DFT results

formula & space group & theory & cell volume per atom [A^3/atom] & expt. \\
\hline
YPt3Ga2 & P6/mmm & r2SCAN meta-GGA & 17.6 & - \\
C4H10N2O2 & Pnma & r²SCAN+rVV10 & 9.2 & volume 10.03 Å³/atom (293 K, diffraction) \\